Computed values

ordered MoS0.75Se1.25 in P3m1, -0.8% equibiaxial strain in (0001)
functional: PBE+D3(BJ)
volume: 19 A^3/atom

ordered PbHf0.5Zr0.5O3 in P4/mmm, lattice fixed to that of Pb2HfTiO6
functional: LDA
electron effective mass m*: 0.26 m₀

GeBiSbTe4, freestanding sheet
functional: LDA
remark: doubtful
ionisation energy: 5.4 eV

FePd3 in C2/m, lattice fixed to that of Ni3Fe
functional: WC
net magnetization: 0.8 μ_B/atom
measured: unstrained FePd3 (Cu3Au type, Pm-3m): saturation moment per atom 1.06 μB (300 K)

Co3Pd3In2Sb2 in Pmm2
functional: PBEsol
computed electronic band gap: 0.0 eV

ReVS2Te2 in P-6m2, +0.75% equibiaxial strain in (0001)
functional: rev-vdW-DF2
average DOS within approximately ±0.2 eV of the Fermi level: 0.735 states/eV per atom
strain energy: 1.263 meV per atom
average in-plane stress (tensile positive): 1.106 GPa

Ti2Te3 in P-31c
functional: LDA
average DOS within approximately ±0.4 eV of the Fermi level: 0.833 states/eV per atom

WMoO6 in Pm, +3% biaxial strain in the (001) plane, other dimensions held
functional: rVV10
computed electronic band gap: 1.8 eV

GaP in R-3m
functional: PET-OMat-S (machine-learned potential)
volume: 21 A^3/atom
measured: GaP (F-43m): volume 20.24 Å³/atom (diffraction)

Sn2Cu3Au3 in R-3m
functional: MACE-MPA-0 (machine-learned potential)
ΔE_f: 0.0 eV per atom

Sn2ZrTe6, freestanding sheet
functional: LDA
computed electronic band gap: 0.0 eV

SnSiO4 in C2, -1.5% biaxial strain in the (100) plane
functional: SevenNet-0 (machine-learned potential)
strain energy: 1.327 meV per atom
average in-plane stress (tensile positive): -0.739 GPa

ordered Ge0.5Si0.5O2 in P21/c
functional: HSE06@PBE
computed smallest direct gap: 4.558 eV

NbV2MoO6 in R3
functional: r2SCAN
computed electronic band gap: 0.0 eV

LuYAl2O6 in P4/mmm
functional: PBEsol
volume: 10 A^3/atom

AlCuNiNb in P4mm
functional: PBE
volumetric mass density: 7.354 g cm⁻³
mean nearest-neighbour (NN) spacing: 2.553 Å
a-axis lattice constant: 2.823 Å
lattice parameter c: 6.862 Å
⟨d⟩ from the Nb site to its 14 NNs: 2.874 Å

AlZn2Zr in P4/mmm, lattice fixed to that of ZrZn2Ga
functional: PBEsol
C13: 70.52 GPa
C33: 192.0 GPa
C44: 84.80 GPa
Poisson's ratio (Hill): 0.230
longitudinal wave velocity of the polycrystalline aggregate: 5.827 km s⁻¹
transverse wave speed c_T in a polycrystalline solid: 3.451 km s⁻¹

YCoGa5 in P4/mmm
functional: r2SCAN
remark: without LO-TO splitting
highest optical phonon frequency at Γ: 258 cm⁻¹

ordered Ni2Sn0.5Si0.5 in P-6m2
functional: PBE
volumetric mass density: 8.371 g cm⁻³
mean nearest-neighbour (NN) spacing: 2.404 Å
a-axis lattice constant: 4.119 Å
lattice parameter c: 5.152 Å
⟨d⟩ from the Sn site to its 11 NNs: 2.608 Å

Ti2ZrPb3O9 in Pm
functional: PBEsol
remark: doubtful
electron effective mass m*: 0.95 m₀

SnCdN2 in P3m1, pressurized to 3 GPa
functional: PBE
average DOS within approximately ±0.2 eV of the Fermi level: 0.178 states/eV per atom
average Fermi velocity: 1.778 10⁵ m/s

RhFeLiF6 in P42nm
functional: PBE+U
net magnetization: 0.4 μ_B/atom

Cd2AsPTe6 in Cm, uniaxial strain ε = +0.75% along [010]
functional: PBE+D3(BJ)
volume: 31 A^3/atom

ScB3N4 in Imm2
functional: PBE+D3(BJ)
volume: 10 A^3/atom